Simulation summary

DFT-r2SCAN run on monoclinic AlAuS₂ [C2/c] finished: calculated smallest direct band-gap energy Eg,dir = 1.59 eV, calculated band gap including spin-orbit coupling = 0.98 eV
DFT-HSE06 run on orthorhombic CuRb₂ClF₃ [Aea2] finished: calculated smallest direct band-gap energy Eg,dir = 5.08 eV
DFT-HSE06 run on triclinic FeCaF₆ [P-1] finished: calculated smallest direct band-gap energy Eg,dir = 2.29 eV
DFT-HSE06 run on rhombohedral YAg₂LiBr₆ [R-3] finished: calculated smallest direct band-gap energy Eg,dir = 4.30 eV, calculated band gap including spin-orbit coupling = 4.19 eV
DFT-r2SCAN run on rhombohedral OsNa₆O₆ [R-3] finished: calculated smallest direct band-gap energy Eg,dir = 0.25 eV, calculated band gap including spin-orbit coupling = 0.22 eV
DFT-HSE06 run on monoclinic Cu₂LiRb₃Cl₈ [C2/m] finished: calculated smallest direct band-gap energy Eg,dir = 2.21 eV
DFT-HSE06 run on tetragonal TaYbBa₂O₆ [I4/m] finished: calculated smallest direct band-gap energy Eg,dir = 5.03 eV
DFT-r2SCAN run on Rb2Ga4O7 [P-31m] finished: calculated smallest direct band-gap energy Eg,dir = 3.67 eV
DFT-HSE06 run on monoclinic UAgNa₂S₄ [P2/m] finished: calculated smallest direct band-gap energy Eg,dir = 1.28 eV
DFT-HSE06 run on monoclinic C₇H₄N₃OTl [P2₁/c] finished: calculated smallest direct band-gap energy Eg,dir = 3.00 eV, calculated band gap including spin-orbit coupling = 2.86 eV, calculated lowest direct bandgap including spin-orbit interaction = 2.96 eV
DFT-HSE06 run on triclinic C₁₀H₁₂N₄O₅S [P1] finished: calculated smallest direct band-gap energy Eg,dir = 4.27 eV, calculated band gap including spin-orbit coupling = 4.18 eV
DFT-HSE06 run on triclinic C₁₀H₁₆N₂O₈Pd [P1] finished: calculated smallest direct band-gap energy Eg,dir = 4.60 eV, calculated band gap including spin-orbit coupling = 4.52 eV
DFT-HSE06 run on orthorhombic MgRb₂IBr₃ [Immm] finished: calculated smallest direct band-gap energy Eg,dir = 4.80 eV, calculated band gap including spin-orbit coupling = 4.31 eV, calculated lowest direct bandgap including spin-orbit interaction = 4.59 eV
DFT-HSE06 run on rhombohedral ZrSe₂ [R-3m] finished: calculated smallest direct band-gap energy Eg,dir = 1.82 eV, calculated band gap including spin-orbit coupling = 0.71 eV, calculated lowest direct bandgap including spin-orbit interaction = 1.63 eV [experimental value: ZrSe2 (P-3m1): smallest direct gap = 1.61 eV; ZrSe2 (phase not stated): band gap = 1.2 eV (single crystal, 298 K, indirect, E perpendicular to c, optical transmission)]
DFT-HSE06 run on monoclinic ErDy₂Li₃S₆ [C2/m] (remark: 4f levels left out) finished: calculated smallest direct band-gap energy Eg,dir = 3.39 eV
r2SCAN+rVV10 run on trigonal YCsGeBr₆ [P312] finished: calculated smallest direct band-gap energy Eg,dir = 3.86 eV
DFT-HSE06 run on triclinic C₈H₁₂O₄ [P-1] finished: calculated smallest direct band-gap energy Eg,dir = 6.16 eV, calculated band gap including spin-orbit coupling = 6.16 eV
DFT-HSE06 run on monoclinic Se₂IBr [C2/c] finished: calculated smallest direct band-gap energy Eg,dir = 1.15 eV, calculated band gap including spin-orbit coupling = 1.10 eV, calculated lowest direct bandgap including spin-orbit interaction = 1.13 eV
DFT-HSE06 run on triclinic Nb₂Sr₆O₁₁ [P1] finished: calculated smallest direct band-gap energy Eg,dir = 5.12 eV, calculated band gap including spin-orbit coupling = 5.05 eV
DFT-HSE06 run on triclinic AlHg₂KBr₄ [P1] finished: calculated smallest direct band-gap energy Eg,dir = 2.40 eV, calculated band gap including spin-orbit coupling = 2.24 eV, calculated lowest direct bandgap including spin-orbit interaction = 2.26 eV
DFT-HSE06 run on monoclinic PuCs₂O₂Cl₄ [C2/m] finished: calculated smallest direct band-gap energy Eg,dir = 2.83 eV
DFT-HSE06 run on tetragonal HfK₂Br₅Cl [I4mm] finished: calculated smallest direct band-gap energy Eg,dir = 4.21 eV, calculated band gap including spin-orbit coupling = 4.05 eV, calculated lowest direct bandgap including spin-orbit interaction = 4.05 eV
DFT-HSE06 run on CsAgB2Cl8 [P-3] finished: calculated smallest direct band-gap energy Eg,dir = 5.81 eV, calculated band gap including spin-orbit coupling = 5.67 eV
DFT-HSE06 run on trigonal TmTbGeCl₂ [P3m1] (remark: 4f levels left out) finished: calculated smallest direct band-gap energy Eg,dir = 0.91 eV